{"compound": "C₁₈H₁₀Cl₂N₂", "space_group": "P2₁/c", "method": "rVV10", "cell volume per atom [A^3/atom]": 10.1, "expt.": "volume 10.05 Å³/atom (113 K, diffraction)"}
{"compound": "ScSiTe₃", "space_group": "P3̄1m", "method": "LDA", "remark": "doubtful: the gap is so narrow that the bands may be inverted", "orientationally averaged effective hole mass (harmonic average) [mₑ]": 0.278}